First-principles data

* CoRu$_{4}$Mo (space group R3), +1.6% biaxial strain in the (0001) plane, other dimensions held: DFT-r2SCAN density of states N(E) averaged over approximately E$_{F}$ ± 0.2 eV 1.197 states/eV per atom, E(ε) − E(0) 14.79 meV atom⁻¹, average in-plane stress (tensile positive) 10.59 GPa
* MgHg2ZnSe4 (space group R3m): DFT-HSE06 minimum optical phonon frequency ω$_{min}$ at the Γ point (imaginary modes negative) 22.30 cm^-1
* AlCo$_{2}$La$_{2}$Si (space group P4mm): HISS density of states N(E) averaged over approximately E$_{F}$ ± 0.2 eV 0.345 states/eV per atom
* Y2CoGa3 (space group Cm), on the lattice of Y2CoSn3: r2SCAN+rVV10 density of states N(E) averaged over approximately E$_{F}$ ± 0.2 eV 0.772 states/eV per atom
* AlNa$_{3}$AsP (space group C2/m): DFT-PBEsol conduction-band effective mass 0.16 mₑ
* PtMnO$_{3}$ (space group R$\bar{3}$): TASK largest local magnetic moment (spin contribution) 4.527 Bohr magnetons
* ZnCd$_{3}$S$_{2}$Te$_{2}$ (space group P3m1), at 1.5 GPa: DFT-PBEsol minimum optical phonon frequency ω$_{min}$ at the Γ point (imaginary modes negative) 20.88 cm^-1
* HfAg$_{2}$LiNaS$_{4}$ (space group P$\bar{4}$2m), -2% biaxial strain in the (001) plane: evGW0@r2SCAN calculated minimum direct band gap 3.951 eV
* Ag$_{3}$Hg$_{2}$ (space group C2/m): DFT (LDA) enthalpy of formation -0.23 eV/atom
* infinite-layer CuCaO$_{2}$, +3% biaxial strain in the (100) plane, other dimensions held: DFT-PBEsol (remark: without LO-TO splitting) highest Γ-point phonon frequency 601 cm^-1; vs experiment: CuCaO2 (infinite-layer, P4/mmm): highest zone-centre phonon = 573 cm⁻¹ (film, 300 K, infrared reflectivity)
* In$_{3}$Pd$_{2}$ (space group P$\bar{3}$m1), +1% uniaxial strain along [11-20]: DFT-PBEsol volume 19.7 Å^3/atom
* GaCdAsS (space group R3m): DFT (LDA) Debye temperature derived from elastic moduli 282.0 K
* MgAs$_{2}$O$_{6}$ (space group C2/m): PBEsol+U volume 12.4 Å^3/atom
* WCaO$_{4}$ (space group I4$_{1}$/a), at 6 GPa: DFT-HSE06 (remark: without LO-TO splitting) highest Γ-point phonon frequency 963 cm^-1; vs experiment: WCaO4 (scheelite, I41/a) at ambient pressure: highest zone-centre phonon = 912 cm⁻¹ (quoted from earlier observation)
* Hf3Ir6Zn2Ga (space group Immm): DFT-PBEsol bulk modulus K 234 GPa
* Zn4OTe3 (space group P-43m): DFT-PBEsol (remark: doubtful) density of states N(E) averaged over approximately E$_{F}$ ± 0.2 eV 0.274 states/eV per atom
* Cu$_{2}$YSi (space group P6$_{3}$/mmc): OFR2 volume 16.2 Å^3/atom
* RhYC$_{2}$ (space group Amm2), -1% uniaxial strain along [010]: DFT (LDA) density of states N(E) averaged over approximately E$_{F}$ ± 0.2 eV 0.194 states/eV per atom
* TeSe (space group C2): PET-OMAD-S (machine-learned potential) volume 27.8 Å^3/atom
* VAlGaInAs$_{4}$ (space group Pm): DFT-HSE06 calculated E$_{gap}$ 1.20 eV
* Cd$_{4}$SSe$_{2}$Te (space group R3m): SevenNet-l3i5 (machine-learned potential) volume 24.1 Å^3/atom
* TiCaO$_{3}$ (space group R$\bar{3}$): PBEsol+U calculated E$_{gap}$ 3.89 eV; vs experiment: TiCaO3 (Pnma): band gap = 3.4 eV (n-type)
* Ge$_{7}$C (space group Amm2): GFN1-xTB (tight binding) minimum optical phonon frequency ω$_{min}$ at the Γ point (imaginary modes negative) -95.96 cm^-1
* Sc$_{2}$S (space group P4/nmm): TM density of states N(E) averaged over approximately E$_{F}$ ± 0.2 eV 0.755 states/eV per atom